First-principles data

[LAK] BiInAuNi2 [P3m1, trigonal]: density of states within about 0.2 eV of the Fermi energy = 0.353 states/eV per atom
[LDA (VWN)] LuTi5 [P6/mmm]: density of states within about 0.2 eV of the Fermi energy = 1.966 states/eV per atom
[PET-OMAD-S (machine-learned potential)] LuAlO3 (LuAP) [P63/mmc, hexagonal], -1% (10-10) biaxial strain: strain-induced change in total energy = 2.556 meV per atom, average in-plane stress (tensile positive) = -3.392 GPa
[DFT (PBE)] Fe6GeSi [P4/mmm, tetragonal]: V/N = 12 A^3/atom
[PET-MAD-S 1.6 (machine-learned potential)] InVO4 [Cmmm]: V/N = 11 A^3/atom [measured: InVO4 (Cmcm): volume 13.53 Å³/atom (diffraction)]
[r2SCAN meta-GGA] Sn2TiGeO8 [Cmm2, orthorhombic]: calculated lowest direct band-gap energy E_dir = 2.599 eV
[DFT (PBEsol)] OsCaBa2O6 [Fm-3m, cubic], -0.5% (111) biaxial strain (remark: not the ground state): density of states within about 0.2 eV of the Fermi energy = 0.522 states/eV per atom, DOS spin polarization near EF = 61.55 %, largest atomic spin magnetic moment = 1.062 μ_B, strain-induced change in total energy = 0.533 meV per atom, average in-plane stress (tensile positive) = -0.978 GPa
[DFT (PBE)] Hf3Si3N8 [P-6, hexagonal] (remark: doubtful: it includes the strain energy of another functional's geometry): formation energy per atom = -1.2 eV atom⁻¹
[r2SCAN meta-GGA] SnInAg2 [Cmmm, orthorhombic], -2% (010) biaxial strain: maximum first-shell Sn–neighbour separation r_max = 3.092 angstrom, lattice strain Δd/d0 of the (010) planes = 1.834 %
[DFT (PBE)] MoReO5 [Cc, monoclinic], -2% (100) biaxial strain: V/N = 12 A^3/atom
[LAK] KScTi2O6 [Amm2]: calculated lowest direct band-gap energy E_dir = 3.757 eV
[DFT (PBEsol)] SiO2 [P6222], +1% biaxial strain in the (0001) plane (remark: doubtful): hole conductivity effective mass (directional harmonic mean) = 2.428 m0
[DFT (PBE)] Ni3Pt2Fe3 [P-4m2, tetragonal]: a = 3.696 angstrom, lattice constant c = 7.397 angstrom, density = 12.06 g cm⁻³, mean NN distance = 2.594 angstrom
[DFT (PBEsol)] PbCdS2 [P3m1]: V/N = 23 A^3/atom
[r2SCAN meta-GGA] MgCd3Cu2O6 [P3m1], -0.8% biaxial strain in the (0001) plane: density of states within about 0.4 eV of the Fermi energy = 0.280 states/eV per atom, strain-induced change in total energy = 0.873 meV per atom, average in-plane stress (tensile positive) = -1.088 GPa
[DFT-LDA] SnWO5 [I4mm]: formation energy per atom = -2.0 eV atom⁻¹